Formula, Space group, Case, Theory, Remark, Result, measured
cubic ordered Sn₀.₁₂₅Si₀.₈₇₅, #215, "neutral tin-site vacancy, 64-atom cell", r2SCAN meta-GGA, -, computed gap between filled and empty levels 0.000 eV, -
SnZnS2, R3m, "sheet, 1 layer", rev-vdW-DF2, -, mean distance to the nearest neighbour 2.439 Å; height between the outermost atoms 4.790 Å; lattice constant a 3.840 Å, -
BaSrZrO4, Cmcm, -, SevenNet-0 (machine-learned potential), -, highest zone-centre vibration of the computed cell 788.4 cm⁻¹, -
orthorhombic barium chloride, #62, -, HSE06@PBE, -, computed band gap 6.33 eV, -
trigonal HfZr₂S₅Se, #156, "arsenic on the selenium site, 1 in 4", optB86b-vdW, "doubtful: the moment doesn't fit the electron count, so bands are partly filled on this k-mesh", net spin moment of the cell 0.549 μB; largest spin moment on one atom 0.118 μB, -
rhombohedral ordered Ba₀.₅Sr₀.₅O, #166, "(112̄0) slab, 7.6 Å film", DFT (PBE), -, ionization potential 2.94 eV, -
trigonal GeSiCSn, #156, "(112̄0) slab, 5.6 Å film", DFT (PBEsol), -, density of states within about 0.2 eV of the Fermi level 0.330 states/eV per atom, -
rhombohedral BAlP₂, #160, "neutral aluminum-site vacancy, 28-atom cell, from the pure elements", PET-OMat-S (machine-learned potential), -, formation energy 2.42 eV, -
CoNi3Si8, Pmmm, "Fe substituting for Ni (site 1 of 2), 1 in 6", DFT (PBE), doubtful, density of states within about 0.4 eV of the Fermi level 0.216 states/eV per atom, -
hexagonal close-packed lutetium, -, "(0001) slab, 16.4 Å film", DFT (PBEsol), doubtful: it includes the strain energy of another functional's geometry, surface energy 1.29 J/m2, -
trigonal ordered Cd₀.₅Hg₀.₅S₀.₅Te₀.₅, #156, "(112̄0) slab, 6.7 Å film", DFT (PBEsol), doubtful: it includes the strain energy of another functional's geometry, surface energy 0.19 J/m2, -
rhombohedral MgNiO₂, #166, "(112̄0) slab, 7.5 Å film", rigid-ion Morse (force field), -, surface energy 2.04 J/m2, -
cubic ordered Ga₀.₂₅In₀.₇₅N, #215, "zinc on the gallium site, 1 in 4", DFT (PBEsol), -, lattice constant a 4.861 Å; mean distance from the doped site to its 4 nearest neighbours 2.043 Å; change in volume per atom 0.318 %, -
hexagonal CaFCl, #194, "(112̄0) slab, 3.9 Å film", r2SCAN+rVV10, -, computed band gap 6.18 eV, -
Cd3Hg3Be5ZnS12, P31m, -, r2SCAN meta-GGA, -, density 4.931 g/cm³; mean distance to the nearest neighbour 2.270 Å; lattice constant a 6.557 Å; lattice constant c 12.97 Å; mean distance from Zn to its 4 nearest neighbours 2.388 Å; mean distance from Be to its 4 nearest neighbours 2.212 Å, -
hexagonal beryllium, #194, "(112̄0) slab, 6.8 Å film", r2SCAN meta-GGA, -, density of states within about 0.2 eV of the Fermi level 0.111 states/eV per atom, -
rock-salt sodium bromide, -, "(001) slab, 5.9 Å film", DFT (PBEsol), -, electron affinity 2.18 eV, NaBr (Fm-3m): electron affinity 0.4 eV (experimental parameter quoted from the review by Poole et al.)
trigonal PbGe₇, #156, "indium on the germanium site (site 1 of 7), 1 in 28", r2SCAN meta-GGA, -, density of states within about 0.4 eV of the Fermi level 0.098 states/eV per atom, -
Ruddlesden–Popper Ba₃Zr₂O₇, -, "neutral oxygen-site vacancy (site 3 of 3), 24-atom cell, from the pure elements", r2SCAN+rVV10, doubtful: it includes the strain energy of another functional's geometry, formation energy 6.63 eV, -
trigonal Hf₂ZrCN₂, #164, "(101̄0) slab, 5.6 Å film", r2SCAN meta-GGA, -, density of states within about 0.2 eV of the Fermi level 0.417 states/eV per atom, -
InGa2SbAs2, P3m1, "(11-20) surface, 4.3 Å film", MACE-MPA-0+D3(BJ) (machine-learned potential), -, surface energy 0.60 J/m2, -
monoclinic ordered WSe₀.₅Te₁.₅, #12, "sheet, 1 layer", rev-vdW-DF2, doubtful, electron affinity 3.64 eV, -
orthorhombic Ag₃Cd, #58, "(100) slab, 7.5 Å film", DFT (PBEsol), -, density of states within about 0.2 eV of the Fermi level 0.367 states/eV per atom, -
zinc-blende aluminum antimonide, -, -, DFT (PBEsol), -, computed widest gap near the Fermi level 1.143 eV; computed gap between filled and empty levels 1.143 eV, "band gap 1.6 eV (sphalerite, 298 K)"